Relaxed structures from a DFT study of Pd on Mo's site in MoSe2 (P63/mmc)

They can include metastable forms and reference structures, such as a clean host or a free molecule. Learned potentials proposed many of the starting structures, and made any amorphous part.

A periodic cell (Mo17PdSe36, net moment 2 μB), relaxed in HSE06 with forces of up to 0.12 eV/Å left:
54
Lattice="9.916 0 0 4.958 8.5875 0 0 0 13.0926" pbc="T T T"
Se 1.825 0.863 1.528
Se 8.112 0.905 1.533
Se 4.963 0.916 1.578
Se 8.318 6.625 1.607
Se 11.524 6.623 1.625
Se 4.961 6.683 1.616
Se 3.27 3.839 1.665
Se 6.628 3.855 1.662
Se 9.895 3.714 1.809
Pd 9.926 1.376 3.045
Mo 3.376 1.898 3.242
Mo 6.527 1.919 3.241
Mo 6.692 7.615 3.217
Mo 13.157 7.631 3.225
Mo 4.947 4.791 3.271
Mo 11.555 4.818 3.35
Mo 9.917 7.622 3.276
Mo 8.244 4.837 3.354
Se 1.685 0.97 4.815
Se 8.265 1.022 4.798
Se 4.962 0.934 4.927
Se 3.31 3.812 4.914
Se 6.587 3.824 4.92
Se 4.962 6.736 4.857
Se 11.58 6.734 4.936
Se 8.262 6.743 4.953
Se 9.891 4.021 5.072
Se 3.305 1.917 8.168
Se 6.613 1.918 8.168
Se 9.917 1.917 8.168
Se 4.958 4.784 8.167
Se 8.261 4.78 8.166
Se 11.569 4.78 8.163
Se 6.609 7.645 8.17
Se 9.918 7.643 8.168
Se 13.223 7.646 8.168
Mo 1.657 0.968 9.807
Mo 4.963 0.967 9.803
Mo 8.269 0.968 9.806
Mo 3.309 3.832 9.802
Mo 6.614 3.832 9.804
Mo 9.92 3.831 9.799
Mo 4.962 6.693 9.804
Mo 8.267 6.69 9.802
Mo 11.574 6.69 9.802
Se 3.309 1.921 11.437
Se 6.609 1.92 11.438
Se 9.917 1.921 11.442
Se 4.957 4.78 11.439
Se 8.266 4.777 11.439
Se 11.566 4.778 11.438
Se 6.613 7.639 11.438
Se 9.918 7.639 11.436
Se 13.22 7.641 11.439

A periodic cell (Mo17PdSe36, net moment 4 μB), relaxed in HSE06:
54
Lattice="9.916 0 0 4.958 8.5875 0 0 0 13.0926" pbc="T T T"
Se 1.725 0.924 1.624
Se 4.959 0.927 1.588
Se 8.202 0.954 1.633
Se 3.291 3.814 1.641
Se 6.614 3.824 1.639
Se 4.957 6.688 1.633
Se 8.284 6.702 1.581
Se 11.557 6.702 1.59
Se 9.903 3.859 1.659
Pd 9.915 1.575 3.268
Mo 3.365 1.879 3.261
Mo 6.537 1.897 3.261
Mo 4.952 4.78 3.261
Mo 8.247 4.864 3.258
Mo 11.57 4.853 3.259
Mo 6.662 7.586 3.262
Mo 9.916 7.632 3.26
Mo 13.184 7.604 3.262
Se 1.73 0.921 4.904
Se 4.958 0.925 4.934
Se 8.197 0.95 4.894
Se 3.29 3.814 4.88
Se 6.615 3.825 4.881
Se 9.904 3.85 4.851
Se 4.957 6.686 4.89
Se 8.287 6.697 4.94
Se 11.556 6.697 4.93
Se 3.306 1.915 8.167
Se 6.611 1.915 8.168
Se 9.917 1.915 8.166
Se 4.958 4.777 8.167
Se 8.265 4.775 8.166
Se 11.568 4.776 8.166
Se 6.611 7.638 8.168
Se 9.917 7.64 8.169
Se 13.222 7.64 8.167
Mo 1.657 0.964 9.803
Mo 4.963 0.965 9.803
Mo 8.269 0.964 9.802
Mo 3.309 3.827 9.803
Mo 6.615 3.827 9.803
Mo 9.92 3.826 9.803
Mo 4.962 6.688 9.803
Mo 8.267 6.687 9.803
Mo 11.574 6.687 9.803
Se 3.306 1.915 11.438
Se 6.612 1.915 11.438
Se 9.917 1.914 11.439
Se 4.958 4.777 11.439
Se 8.265 4.776 11.439
Se 11.568 4.776 11.44
Se 6.611 7.639 11.437
Se 9.917 7.638 11.436
Se 13.222 7.639 11.438

A periodic cell (Mo17PdSe36, charge -1, net moment 3 μB), relaxed in HSE06 with forces of up to 0.10 eV/Å left:
54
Lattice="9.916 0 0 4.958 8.5875 0 0 0 13.0926" pbc="T T T"
Se 9.907 4.023 1.471
Se 4.969 0.938 1.585
Se 3.287 3.801 1.637
Se 6.612 3.819 1.633
Se 8.264 6.752 1.584
Se 11.581 6.76 1.582
Se 1.685 0.968 1.705
Se 8.255 1.015 1.709
Se 4.957 6.708 1.665
Mo 8.277 4.869 3.197
Mo 11.538 4.876 3.195
Mo 3.389 1.859 3.284
Mo 6.526 1.897 3.284
Mo 4.95 4.78 3.26
Mo 6.676 7.593 3.303
Mo 9.923 7.646 3.256
Mo 13.17 7.617 3.299
Pd 9.918 1.358 3.445
Se 9.908 3.769 4.732
Se 3.253 3.826 4.852
Se 6.644 3.846 4.858
Se 4.955 6.666 4.911
Se 8.312 6.658 4.923
Se 11.535 6.662 4.921
Se 1.809 0.877 4.989
Se 4.968 0.921 4.965
Se 8.127 0.915 4.986
Se 3.308 1.921 8.182
Se 6.61 1.922 8.183
Se 9.917 1.924 8.178
Se 4.957 4.782 8.179
Se 8.267 4.779 8.179
Se 11.565 4.78 8.179
Se 6.611 7.64 8.182
Se 9.916 7.643 8.185
Se 13.222 7.643 8.181
Mo 1.656 0.969 9.815
Mo 4.962 0.968 9.819
Mo 8.27 0.97 9.815
Mo 3.309 3.832 9.817
Mo 6.614 3.833 9.817
Mo 9.919 3.833 9.822
Mo 4.961 6.692 9.818
Mo 8.267 6.69 9.819
Mo 11.574 6.691 9.818
Se 3.304 1.919 11.454
Se 6.615 1.919 11.454
Se 9.917 1.919 11.455
Se 4.957 4.782 11.456
Se 8.262 4.781 11.458
Se 11.57 4.782 11.459
Se 6.609 7.645 11.453
Se 9.917 7.643 11.453
Se 13.223 7.646 11.453

A periodic cell (Mo17PdSe36, charge +1, net moment 3 μB), relaxed in HSE06 with forces of up to 0.23 eV/Å left:
54
Lattice="9.916 0 0 4.958 8.5875 0 0 0 13.0926" pbc="T T T"
Se 1.765 0.914 1.608
Se 4.958 0.921 1.592
Se 8.169 0.946 1.611
Se 3.305 3.833 1.634
Se 6.596 3.841 1.63
Se 4.966 6.719 1.633
Se 8.295 6.674 1.578
Se 11.548 6.667 1.602
Se 9.893 3.784 1.712
Pd 9.92 1.502 3.224
Mo 3.373 1.911 3.26
Mo 6.531 1.923 3.26
Mo 4.949 4.803 3.263
Mo 8.215 4.844 3.275
Mo 11.585 4.818 3.275
Mo 6.693 7.619 3.256
Mo 9.914 7.612 3.265
Mo 13.163 7.635 3.257
Se 1.744 0.931 4.894
Se 4.958 0.923 4.931
Se 8.192 0.965 4.885
Se 3.312 3.829 4.899
Se 6.59 3.836 4.902
Se 9.893 3.839 4.877
Se 4.966 6.726 4.884
Se 11.557 6.684 4.929
Se 8.287 6.691 4.953
Se 3.306 1.916 8.167
Se 6.611 1.917 8.167
Se 9.917 1.914 8.166
Se 4.958 4.781 8.167
Se 8.265 4.776 8.165
Se 11.568 4.776 8.165
Se 6.611 7.641 8.167
Se 9.918 7.641 8.168
Se 13.221 7.642 8.165
Mo 1.657 0.965 9.802
Mo 4.963 0.966 9.801
Mo 8.268 0.965 9.802
Mo 3.309 3.829 9.801
Mo 6.615 3.829 9.8
Mo 9.92 3.826 9.8
Mo 4.962 6.692 9.801
Mo 8.268 6.688 9.8
Mo 11.574 6.688 9.801
Se 3.307 1.917 11.435
Se 6.611 1.917 11.435
Se 9.917 1.915 11.436
Se 4.958 4.78 11.435
Se 8.266 4.776 11.436
Se 11.567 4.776 11.436
Se 6.612 7.639 11.435
Se 9.917 7.639 11.433
Se 13.22 7.641 11.436

A periodic cell (Mo17PdSe36, charge +2), relaxed in DD-RSH-CAM:
54
Lattice="9.916 0 0 4.958 8.5875 0 0 0 13.0926" pbc="T T T"
Se 8.307 6.71 1.522
Se 4.978 0.94 1.602
Se 3.282 3.804 1.647
Se 6.603 3.821 1.622
Se 4.959 6.663 1.619
Se 11.561 6.706 1.6
Se 1.722 0.86 1.673
Se 8.349 0.997 1.741
Se 9.87 3.933 1.665
Mo 3.358 1.862 3.274
Mo 6.555 1.936 3.273
Pd 10.118 2.037 3.273
Mo 4.958 4.767 3.272
Mo 11.555 4.843 3.271
Mo 8.154 4.931 3.271
Mo 6.687 7.454 3.273
Mo 9.908 7.632 3.272
Mo 13.223 7.559 3.272
Se 8.349 0.997 4.804
Se 1.719 0.861 4.875
Se 4.978 0.938 4.944
Se 3.281 3.805 4.897
Se 6.605 3.821 4.923
Se 9.871 3.936 4.876
Se 4.958 6.661 4.925
Se 11.562 6.705 4.943
Se 8.308 6.707 5.023
Se 3.313 1.911 8.183
Se 6.622 1.913 8.183
Se 9.926 1.913 8.184
Se 4.964 4.773 8.185
Se 8.27 4.775 8.185
Se 11.578 4.776 8.182
Se 6.619 7.639 8.187
Se 9.929 7.642 8.187
Se 13.23 7.64 8.183
Mo 1.666 0.965 9.821
Mo 4.974 0.966 9.818
Mo 8.279 0.965 9.819
Mo 3.317 3.825 9.819
Mo 6.624 3.825 9.82
Mo 9.93 3.826 9.817
Mo 4.97 6.689 9.818
Mo 8.278 6.69 9.819
Mo 11.585 6.689 9.82
Se 3.315 1.913 11.456
Se 6.622 1.912 11.455
Se 9.926 1.915 11.454
Se 4.963 4.774 11.453
Se 8.273 4.775 11.451
Se 11.576 4.775 11.455
Se 6.618 7.637 11.453
Se 9.93 7.641 11.451
Se 13.231 7.641 11.455

A periodic cell (Mo17PdSe36, charge +1, net moment 1 μB), relaxed in DD-RSH-CAM:
54
Lattice="9.916 0 0 4.958 8.5875 0 0 0 13.0926" pbc="T T T"
Se 1.856 0.81 1.491
Se 4.987 0.926 1.598
Se 8.177 0.949 1.558
Se 6.592 3.859 1.65
Se 8.323 6.621 1.599
Se 11.548 6.643 1.632
Se 4.949 6.664 1.609
Se 3.231 3.817 1.664
Se 9.868 3.761 1.779
Pd 10.033 1.442 3.045
Mo 3.322 1.859 3.245
Mo 6.684 7.594 3.213
Mo 13.192 7.647 3.232
Mo 6.554 1.95 3.251
Mo 4.917 4.774 3.272
Mo 11.506 4.807 3.346
Mo 9.929 7.623 3.275
Mo 8.204 4.836 3.352
Se 8.325 1.065 4.796
Se 1.719 0.906 4.853
Se 4.974 0.94 4.909
Se 3.266 3.793 4.915
Se 6.556 3.833 4.939
Se 4.958 6.717 4.869
Se 11.596 6.741 4.927
Se 8.265 6.737 4.959
Se 9.865 4.05 5.073
Se 3.303 1.914 8.167
Se 6.61 1.916 8.167
Se 9.916 1.915 8.169
Se 4.953 4.782 8.167
Se 8.257 4.779 8.167
Se 11.567 4.78 8.163
Se 6.608 7.642 8.17
Se 9.916 7.641 8.167
Se 13.22 7.645 8.167
Mo 1.657 0.966 9.807
Mo 4.962 0.966 9.802
Mo 8.268 0.968 9.805
Mo 3.306 3.83 9.8
Mo 6.611 3.83 9.803
Mo 9.919 3.831 9.799
Mo 4.959 6.692 9.804
Mo 8.267 6.689 9.801
Mo 11.572 6.691 9.802
Se 3.308 1.919 11.436
Se 6.608 1.918 11.437
Se 9.916 1.919 11.44
Se 4.952 4.779 11.438
Se 8.263 4.776 11.437
Se 11.564 4.778 11.437
Se 6.611 7.636 11.437
Se 9.916 7.639 11.436
Se 13.217 7.641 11.439

A periodic cell (Mo17PdSe36), relaxed in DD-RSH-CAM with forces of up to 0.10 eV/Å left:
54
Lattice="9.916 0 0 4.958 8.5875 0 0 0 13.0926" pbc="T T T"
Se 1.899 0.798 1.476
Se 5.01 0.929 1.599
Se 8.189 0.981 1.587
Se 6.557 3.874 1.642
Se 8.332 6.598 1.609
Se 11.556 6.643 1.632
Se 4.944 6.685 1.625
Se 3.218 3.816 1.668
Se 9.852 3.731 1.805
Pd 10.08 1.398 3.056
Mo 3.341 1.853 3.242
Mo 6.717 7.597 3.212
Mo 13.177 7.661 3.241
Mo 6.543 1.998 3.26
Mo 4.901 4.785 3.275
Mo 8.154 4.806 3.348
Mo 11.482 4.807 3.342
Mo 9.939 7.613 3.273
Se 8.349 1.104 4.774
Se 1.759 0.884 4.857
Se 4.987 0.937 4.91
Se 3.25 3.788 4.904
Se 4.959 6.738 4.857
Se 8.271 6.716 4.949
Se 11.593 6.733 4.929
Se 6.518 3.852 4.952
Se 9.846 4.017 5.059
Se 3.303 1.915 8.166
Se 6.61 1.918 8.165
Se 9.917 1.916 8.166
Se 4.95 4.785 8.164
Se 8.257 4.779 8.164
Se 11.565 4.781 8.16
Se 6.606 7.642 8.169
Se 9.917 7.642 8.165
Se 13.219 7.646 8.164
Mo 1.656 0.966 9.806
Mo 4.962 0.967 9.801
Mo 8.267 0.969 9.803
Mo 3.304 3.831 9.8
Mo 6.609 3.832 9.802
Mo 9.917 3.831 9.797
Mo 4.956 6.693 9.803
Mo 8.266 6.689 9.8
Mo 11.572 6.69 9.801
Se 3.308 1.92 11.436
Se 6.608 1.92 11.436
Se 9.915 1.919 11.44
Se 4.95 4.78 11.438
Se 8.262 4.776 11.437
Se 11.562 4.778 11.438
Se 6.61 7.636 11.436
Se 9.915 7.639 11.436
Se 13.216 7.643 11.44

A periodic cell (Mo17PdSe36, charge -1, net moment 1 μB), relaxed in DD-RSH-CAM with forces of up to 0.14 eV/Å left:
54
Lattice="9.916 0 0 4.958 8.5875 0 0 0 13.0926" pbc="T T T"
Se 1.862 0.853 1.515
Se 4.984 0.914 1.567
Se 8.128 0.944 1.566
Se 8.325 6.613 1.611
Se 11.535 6.628 1.625
Se 4.958 6.704 1.629
Se 3.258 3.836 1.665
Se 6.596 3.872 1.653
Se 9.883 3.688 1.817
Pd 9.974 1.331 3.065
Mo 3.396 1.889 3.24
Mo 6.719 7.619 3.22
Mo 13.146 7.641 3.235
Mo 6.501 1.956 3.25
Mo 4.931 4.8 3.272
Mo 8.204 4.82 3.347
Mo 11.531 4.811 3.34
Mo 9.929 7.617 3.275
Se 1.725 0.956 4.827
Se 8.28 1.063 4.783
Se 4.972 0.928 4.941
Se 3.293 3.808 4.903
Se 6.554 3.846 4.93
Se 8.27 6.725 4.949
Se 11.577 6.721 4.936
Se 4.964 6.751 4.855
Se 9.874 3.974 5.062
Se 3.305 1.919 8.165
Se 6.612 1.92 8.165
Se 9.917 1.917 8.164
Se 4.954 4.787 8.162
Se 8.261 4.78 8.159
Se 11.567 4.78 8.157
Se 6.608 7.645 8.166
Se 9.918 7.643 8.165
Se 13.221 7.647 8.164
Mo 1.657 0.968 9.805
Mo 4.963 0.968 9.802
Mo 8.268 0.97 9.805
Mo 3.307 3.833 9.801
Mo 6.612 3.834 9.802
Mo 9.919 3.831 9.797
Mo 4.96 6.695 9.803
Mo 8.267 6.689 9.8
Mo 11.573 6.689 9.8
Se 3.309 1.922 11.438
Se 6.61 1.922 11.438
Se 9.917 1.921 11.443
Se 4.954 4.783 11.44
Se 8.266 4.777 11.44
Se 11.564 4.778 11.44
Se 6.613 7.639 11.438
Se 9.917 7.638 11.436
Se 13.218 7.643 11.441

A periodic cell (Mo17PdSe36, charge -2), relaxed in DD-RSH-CAM:
54
Lattice="9.916 0 0 4.958 8.5875 0 0 0 13.0926" pbc="T T T"
Se 9.889 3.933 1.48
Se 4.97 0.933 1.576
Se 3.324 3.837 1.616
Se 6.568 3.852 1.598
Se 8.278 6.716 1.582
Se 11.568 6.706 1.583
Se 1.711 1.001 1.721
Se 8.233 1.037 1.733
Se 4.97 6.768 1.673
Mo 8.216 4.808 3.184
Mo 11.581 4.808 3.193
Mo 3.428 1.944 3.281
Mo 6.483 1.972 3.28
Mo 4.951 4.817 3.254
Mo 6.737 7.63 3.299
Mo 9.925 7.613 3.251
Mo 13.12 7.625 3.291
Pd 9.923 1.289 3.446
Se 9.9 3.661 4.698
Se 3.293 3.863 4.872
Se 6.607 3.882 4.881
Se 8.327 6.613 4.908
Se 11.524 6.613 4.907
Se 4.971 6.724 4.893
Se 1.845 0.895 4.978
Se 4.966 0.915 4.967
Se 8.092 0.929 4.962
Se 3.311 1.924 8.186
Se 6.609 1.924 8.186
Se 9.917 1.925 8.177
Se 4.957 4.787 8.179
Se 8.266 4.779 8.181
Se 11.564 4.779 8.181
Se 6.612 7.641 8.183
Se 9.917 7.644 8.186
Se 13.22 7.644 8.181
Mo 1.657 0.971 9.818
Mo 4.963 0.969 9.826
Mo 8.27 0.972 9.818
Mo 3.308 3.836 9.822
Mo 6.613 3.837 9.822
Mo 9.918 3.834 9.827
Mo 4.961 6.695 9.821
Mo 8.267 6.689 9.823
Mo 11.573 6.689 9.824
Se 3.304 1.92 11.461
Se 6.616 1.921 11.461
Se 9.917 1.919 11.461
Se 4.957 4.788 11.464
Se 8.263 4.78 11.47
Se 11.566 4.78 11.47
Se 6.61 7.647 11.459
Se 9.917 7.64 11.462
Se 13.222 7.648 11.46

A periodic cell (Mo17PdSe36, charge -2), relaxed in DD-RSH-CAM:
54
Lattice="9.916 0 0 4.958 8.5875 0 0 0 13.0926" pbc="T T T"
Se 9.889 3.953 1.481
Se 4.973 0.924 1.554
Se 3.303 3.815 1.634
Se 6.582 3.831 1.619
Se 8.274 6.74 1.577
Se 11.571 6.734 1.577
Se 1.712 0.988 1.711
Se 8.242 1.032 1.721
Se 4.966 6.747 1.677
Mo 8.238 4.857 3.191
Mo 11.552 4.861 3.2
Mo 3.445 1.882 3.287
Mo 6.476 1.912 3.285
Mo 4.947 4.801 3.257
Mo 6.721 7.63 3.302
Mo 9.927 7.63 3.256
Mo 13.132 7.636 3.295
Pd 9.927 1.309 3.433
Se 9.899 3.699 4.719
Se 3.272 3.844 4.862
Se 6.619 3.861 4.868
Se 8.322 6.638 4.926
Se 11.53 6.643 4.924
Se 4.965 6.704 4.895
Se 1.83 0.892 4.981
Se 4.971 0.904 5
Se 8.117 0.932 4.968
Se 3.31 1.924 8.182
Se 6.609 1.924 8.182
Se 9.917 1.925 8.175
Se 4.957 4.785 8.175
Se 8.267 4.779 8.176
Se 11.563 4.779 8.176
Se 6.612 7.641 8.18
Se 9.916 7.643 8.183
Se 13.22 7.644 8.178
Mo 1.657 0.97 9.815
Mo 4.963 0.969 9.821
Mo 8.269 0.971 9.815
Mo 3.308 3.835 9.818
Mo 6.614 3.836 9.818
Mo 9.918 3.835 9.824
Mo 4.96 6.694 9.818
Mo 8.267 6.688 9.82
Mo 11.573 6.689 9.82
Se 3.304 1.921 11.457
Se 6.615 1.921 11.457
Se 9.917 1.919 11.457
Se 4.957 4.786 11.461
Se 8.263 4.78 11.467
Se 11.567 4.78 11.467
Se 6.61 7.646 11.456
Se 9.917 7.641 11.458
Se 13.222 7.647 11.457

A periodic cell (Mo17PdSe36, charge -3, net moment 1 μB), relaxed in DD-RSH-CAM:
54
Lattice="9.916 0 0 4.958 8.5875 0 0 0 13.0926" pbc="T T T"
Se 4.972 0.928 1.544
Se 9.907 3.968 1.497
Se 6.597 3.826 1.629
Se 8.275 6.742 1.579
Se 11.565 6.753 1.561
Se 1.711 0.975 1.699
Se 8.236 1.014 1.717
Se 3.283 3.805 1.653
Se 4.961 6.727 1.677
Mo 8.256 4.868 3.201
Mo 11.541 4.913 3.211
Mo 3.446 1.858 3.286
Mo 6.475 1.897 3.285
Mo 4.946 4.789 3.26
Mo 6.713 7.6 3.299
Mo 9.931 7.646 3.259
Mo 13.126 7.611 3.295
Pd 9.922 1.298 3.417
Se 9.919 3.748 4.735
Se 3.256 3.833 4.854
Se 6.632 3.855 4.864
Se 8.324 6.649 4.93
Se 4.96 6.691 4.896
Se 11.528 6.672 4.949
Se 1.822 0.887 4.981
Se 4.972 0.91 5.009
Se 8.124 0.928 4.965
Se 3.309 1.926 8.176
Se 6.61 1.925 8.178
Se 9.919 1.929 8.173
Se 4.956 4.782 8.168
Se 8.265 4.779 8.169
Se 11.562 4.78 8.169
Se 6.61 7.637 8.179
Se 9.916 7.643 8.179
Se 13.221 7.645 8.176
Mo 1.662 0.971 9.812
Mo 4.964 0.974 9.817
Mo 8.271 0.98 9.814
Mo 3.308 3.837 9.815
Mo 6.611 3.835 9.817
Mo 9.915 3.84 9.822
Mo 4.961 6.682 9.818
Mo 8.264 6.681 9.82
Mo 11.573 6.685 9.817
Se 3.306 1.923 11.456
Se 6.614 1.922 11.459
Se 9.921 1.922 11.456
Se 4.957 4.781 11.467
Se 8.261 4.78 11.471
Se 11.567 4.782 11.467
Se 6.609 7.645 11.456
Se 9.918 7.643 11.457
Se 13.222 7.649 11.455

A periodic cell (Mo17PdSe36, charge -4), relaxed in DD-RSH-CAM:
54
Lattice="9.916 0 0 4.958 8.5875 0 0 0 13.0926" pbc="T T T"
Se 11.57 6.706 1.545
Se 8.199 0.827 1.59
Se 4.952 0.913 1.588
Se 6.639 3.804 1.645
Se 9.964 3.993 1.586
Se 8.279 6.744 1.626
Se 3.303 3.76 1.691
Se 5.026 6.649 1.671
Se 1.606 0.985 1.806
Pd 9.366 2.237 3.152
Mo 8.293 4.878 3.248
Mo 3.426 1.812 3.322
Mo 6.542 1.833 3.255
Mo 4.988 4.734 3.285
Mo 11.619 4.916 3.27
Mo 13.2 7.484 3.265
Mo 6.682 7.579 3.336
Mo 9.963 7.629 3.285
Se 8.313 0.879 4.837
Se 9.983 3.87 4.847
Se 3.298 3.788 4.895
Se 6.669 3.791 4.874
Se 4.99 6.63 4.924
Se 1.769 0.875 5.012
Se 5.025 0.907 4.985
Se 8.324 6.67 4.953
Se 11.587 6.711 5.001
Se 3.312 1.901 8.176
Se 6.629 1.896 8.183
Se 9.937 1.912 8.189
Se 4.967 4.768 8.174
Se 8.262 4.764 8.186
Se 11.588 4.764 8.182
Se 6.617 7.623 8.163
Se 9.928 7.631 8.184
Se 13.228 7.625 8.176
Mo 1.679 0.924 9.819
Mo 8.289 0.944 9.825
Mo 4.971 0.956 9.826
Mo 3.324 3.816 9.827
Mo 6.611 3.812 9.825
Mo 9.933 3.839 9.831
Mo 4.971 6.681 9.826
Mo 8.257 6.681 9.823
Mo 11.587 6.667 9.827
Se 3.31 1.897 11.473
Se 6.629 1.897 11.472
Se 9.94 1.905 11.461
Se 4.969 4.77 11.477
Se 8.256 4.77 11.464
Se 11.592 4.766 11.471
Se 6.619 7.631 11.485
Se 9.926 7.631 11.466
Se 13.228 7.629 11.471

A periodic cell (Mo17PdSe36, charge -2, net moment 2 μB), relaxed in DD-RSH-CAM:
54
Lattice="9.916 0 0 4.958 8.5875 0 0 0 13.0926" pbc="T T T"
Se 4.993 0.924 1.534
Se 9.892 3.979 1.494
Se 6.579 3.832 1.622
Se 8.277 6.743 1.583
Se 11.58 6.764 1.57
Se 1.726 0.965 1.703
Se 8.25 1.037 1.717
Se 3.251 3.787 1.666
Se 4.959 6.719 1.673
Mo 8.235 4.859 3.197
Mo 11.509 4.917 3.212
Mo 3.461 1.81 3.288
Mo 6.48 1.913 3.285
Mo 4.935 4.781 3.26
Mo 6.707 7.595 3.302
Mo 13.154 7.632 3.293
Mo 9.941 7.654 3.259
Pd 9.944 1.319 3.42
Se 9.907 3.754 4.733
Se 3.228 3.814 4.837
Se 6.617 3.86 4.868
Se 8.325 6.645 4.925
Se 4.953 6.681 4.899
Se 11.543 6.684 4.941
Se 1.834 0.878 4.98
Se 4.993 0.906 5.02
Se 8.138 0.948 4.962
Se 3.309 1.922 8.179
Se 6.61 1.924 8.181
Se 9.917 1.925 8.175
Se 4.955 4.783 8.174
Se 8.267 4.778 8.175
Se 11.562 4.78 8.174
Se 6.611 7.639 8.179
Se 9.915 7.643 8.181
Se 13.22 7.645 8.176
Mo 1.657 0.969 9.813
Mo 4.963 0.969 9.819
Mo 8.27 0.972 9.814
Mo 3.307 3.834 9.816
Mo 6.614 3.836 9.817
Mo 9.918 3.836 9.822
Mo 4.96 6.693 9.817
Mo 8.267 6.688 9.819
Mo 11.573 6.691 9.818
Se 3.304 1.92 11.456
Se 6.614 1.921 11.456
Se 9.918 1.919 11.457
Se 4.954 4.784 11.459
Se 8.262 4.781 11.465
Se 11.567 4.781 11.464
Se 6.608 7.645 11.454
Se 9.917 7.641 11.456
Se 13.222 7.647 11.456

A periodic cell (Mo17PdSe36, net moment 2 μB), relaxed in DD-RSH-CAM with forces of up to 0.13 eV/Å left:
54
Lattice="9.916 0 0 4.958 8.5875 0 0 0 13.0926" pbc="T T T"
Se 1.825 0.863 1.527
Se 8.113 0.906 1.532
Se 4.963 0.915 1.576
Se 8.317 6.626 1.605
Se 11.525 6.624 1.624
Se 4.962 6.683 1.614
Se 3.269 3.839 1.664
Se 6.629 3.856 1.661
Se 9.894 3.72 1.803
Pd 9.927 1.38 3.045
Mo 3.376 1.898 3.242
Mo 6.527 1.919 3.241
Mo 6.69 7.613 3.218
Mo 13.159 7.63 3.226
Mo 4.947 4.789 3.27
Mo 11.554 4.818 3.35
Mo 9.917 7.622 3.276
Mo 8.244 4.838 3.354
Se 1.687 0.969 4.818
Se 8.265 1.023 4.8
Se 4.962 0.933 4.928
Se 3.31 3.811 4.915
Se 6.588 3.824 4.921
Se 4.962 6.734 4.86
Se 11.581 6.735 4.938
Se 8.262 6.744 4.955
Se 9.89 4.021 5.073
Se 3.305 1.917 8.167
Se 6.612 1.917 8.168
Se 9.917 1.916 8.168
Se 4.958 4.784 8.165
Se 8.261 4.78 8.165
Se 11.569 4.78 8.162
Se 6.609 7.645 8.169
Se 9.917 7.643 8.168
Se 13.223 7.646 8.167
Mo 1.657 0.968 9.807
Mo 4.963 0.967 9.803
Mo 8.269 0.968 9.806
Mo 3.309 3.832 9.802
Mo 6.614 3.832 9.803
Mo 9.92 3.831 9.799
Mo 4.962 6.693 9.805
Mo 8.268 6.689 9.802
Mo 11.574 6.69 9.802
Se 3.309 1.921 11.438
Se 6.609 1.92 11.439
Se 9.917 1.921 11.443
Se 4.957 4.78 11.44
Se 8.266 4.777 11.439
Se 11.566 4.777 11.439
Se 6.613 7.639 11.439
Se 9.917 7.639 11.437
Se 13.22 7.641 11.44

A periodic cell (Mo17PdSe36, net moment 4 μB), relaxed in DD-RSH-CAM:
54
Lattice="9.916 0 0 4.958 8.5875 0 0 0 13.0926" pbc="T T T"
Se 1.727 0.924 1.622
Se 4.959 0.926 1.586
Se 8.202 0.954 1.632
Se 3.291 3.814 1.64
Se 6.614 3.824 1.638
Se 4.957 6.688 1.633
Se 8.285 6.703 1.578
Se 11.557 6.702 1.588
Se 9.903 3.863 1.657
Pd 9.915 1.575 3.268
Mo 3.366 1.878 3.261
Mo 6.535 1.897 3.261
Mo 4.952 4.779 3.261
Mo 8.247 4.865 3.258
Mo 11.568 4.853 3.258
Mo 6.663 7.585 3.263
Mo 9.917 7.631 3.26
Mo 13.184 7.604 3.262
Se 1.732 0.92 4.906
Se 4.958 0.924 4.936
Se 8.197 0.951 4.895
Se 3.29 3.814 4.88
Se 6.616 3.825 4.882
Se 9.904 3.853 4.854
Se 4.957 6.686 4.891
Se 8.288 6.698 4.942
Se 11.556 6.698 4.932
Se 3.306 1.915 8.167
Se 6.611 1.915 8.167
Se 9.917 1.915 8.165
Se 4.958 4.777 8.166
Se 8.265 4.775 8.165
Se 11.567 4.776 8.165
Se 6.61 7.638 8.167
Se 9.917 7.639 8.169
Se 13.222 7.639 8.166
Mo 1.657 0.964 9.803
Mo 4.963 0.965 9.803
Mo 8.269 0.965 9.802
Mo 3.309 3.827 9.803
Mo 6.615 3.828 9.803
Mo 9.92 3.826 9.803
Mo 4.962 6.688 9.803
Mo 8.268 6.687 9.803
Mo 11.574 6.687 9.803
Se 3.306 1.915 11.439
Se 6.612 1.914 11.439
Se 9.917 1.914 11.44
Se 4.958 4.777 11.44
Se 8.265 4.775 11.44
Se 11.568 4.776 11.44
Se 6.611 7.638 11.438
Se 9.917 7.638 11.437
Se 13.222 7.639 11.439

A periodic cell (Mo17PdSe36, charge -1, net moment 3 μB), relaxed in DD-RSH-CAM with forces of up to 0.12 eV/Å left:
54
Lattice="9.916 0 0 4.958 8.5875 0 0 0 13.0926" pbc="T T T"
Se 9.906 4.022 1.47
Se 4.97 0.937 1.583
Se 3.286 3.8 1.637
Se 6.612 3.82 1.631
Se 8.264 6.752 1.582
Se 11.581 6.76 1.581
Se 1.687 0.967 1.702
Se 8.255 1.016 1.706
Se 4.957 6.707 1.664
Mo 8.276 4.868 3.197
Mo 11.537 4.877 3.195
Mo 3.389 1.858 3.284
Mo 6.527 1.897 3.284
Mo 4.95 4.779 3.26
Mo 6.676 7.592 3.303
Mo 9.924 7.645 3.256
Mo 13.171 7.618 3.298
Pd 9.918 1.363 3.444
Se 9.908 3.774 4.739
Se 3.253 3.825 4.853
Se 6.644 3.846 4.86
Se 4.954 6.666 4.911
Se 8.312 6.659 4.925
Se 11.536 6.663 4.923
Se 1.809 0.877 4.99
Se 4.969 0.92 4.967
Se 8.128 0.916 4.987
Se 3.308 1.921 8.181
Se 6.61 1.921 8.182
Se 9.917 1.924 8.177
Se 4.957 4.781 8.178
Se 8.267 4.779 8.178
Se 11.565 4.78 8.178
Se 6.611 7.64 8.181
Se 9.916 7.642 8.184
Se 13.221 7.642 8.18
Mo 1.656 0.969 9.815
Mo 4.962 0.968 9.819
Mo 8.27 0.97 9.815
Mo 3.309 3.832 9.817
Mo 6.614 3.833 9.817
Mo 9.919 3.833 9.822
Mo 4.961 6.692 9.818
Mo 8.267 6.69 9.819
Mo 11.574 6.691 9.818
Se 3.304 1.919 11.455
Se 6.614 1.919 11.455
Se 9.917 1.919 11.456
Se 4.957 4.782 11.457
Se 8.262 4.781 11.459
Se 11.57 4.781 11.46
Se 6.609 7.645 11.454
Se 9.917 7.642 11.454
Se 13.223 7.646 11.454
